Computed values

MACE-MPA-0 (machine-learned potential) gives B2BaS4 [Cc] (under biaxial strain of +1.2% in the (100) plane) an average volume per atom of 22.8 Å³ per atom. Measurements on unstrained B2BaS4 (Cc) find a volume of 20.99 Å³/atom (diffraction).
GGA-PBE gives B1 hafnium monocarbide a density of states within about 0.2 eV of the Fermi energy of 0.141 states/eV per atom, an isotropic shear modulus μ (Hill approximation) of 184.1 GPa, a modulus of elasticity (Hill average) of 439.1 GPa, a C11 of 505.8 GPa, a C12 of 103.7 GPa and a C44 of 173.6 GPa. As measured, it has a shear modulus of 179 GPa (rock salt), a Young's modulus of 424 GPa (rock salt), a C11 of 500 GPa (B1 NaCl, 298 K), a C12 of 114 GPa (B1 NaCl, 298 K) and a C44 of 180 GPa.
PET-MAD-S 1.6 (machine-learned potential) predicts that galena (lead sulphide) has a longitudinal sound speed in the polycrystalline material of 3.543 km/s, a S-wave velocity of the polycrystalline material of 1.928 km/s and a Debye temperature from elastic constants of 214.0 K. In the lab, it shows a longitudinal speed of sound of 3450 m/s (300 K, ultrasonic pulse-echo), a transverse speed of sound of 1910 m/s (NaCl type) and a Debye temperature of 220 K (calorimetric, average over 20-260 K).
GGA-PBEsol predicts that CaH6KLu [P-6m2] (remark: without LO-TO splitting) has a top zone-centre optical mode of 1413 cm⁻¹.
SevenNet-l3i5+D3(BJ) (machine-learned potential) gives MgO4Sn3 [Cm] (uniaxial [001] strain of -1.2%) (remark: doubtful: it relaxed to a cell whose proportions differ from the given one's by over 8%) an average volume per atom of 15.3 Å³ per atom.
rev-vdW-DF2 gives HO2Sc [Cmc2_1] (remark: doubtful) a harmonic mean of the directional hole effective masses of 1.127 m_0.
HSE predicts that a 2D form of MoS2 (molybdenum(IV) sulfide) (uniaxially strained in-plane by +0.8%, normal to a shortest lattice vector) has an ionization potential (IP) of 6.36 eV.
rev-vdW-DF2 gives CuAlSe2 (copper aluminium diselenide) [Amm2] a ΔEf of -0.37 eV per atom.
GGA-PBE gives ordered Sc0.5Al0.5N [Pm] a harmonic mean of the directional hole effective masses of 0.470 m_0.
PET-OMAD-S (machine-learned potential) gives Ga4PAs2Sb [R3m] an isotropic shear modulus μ (Hill approximation) of 35.22 GPa, a modulus of elasticity (Hill average) of 88.82 GPa, a C11 of 112.8 GPa, a C12 of 36.89 GPa, a C13 of 32.57 GPa and a C33 of 128.1 GPa.
SevenNet-0 (machine-learned potential) predicts that α-trisilicon tetranitride ((0001) in-plane biaxial strain of -2.25%, no out-of-plane cell relaxation) has a total energy per atom referenced to zero strain of 18.13 meV atom⁻¹ and an average in-plane normal stress (+ tensile, − compressive) of -12.72 GPa.
GGA-PBEsol predicts that LaScO3 (lanthanum scandium oxide) [P3m1] (remark: doubtful: it includes the strain energy of another functional's geometry) has a ΔEf of -3.48 eV per atom.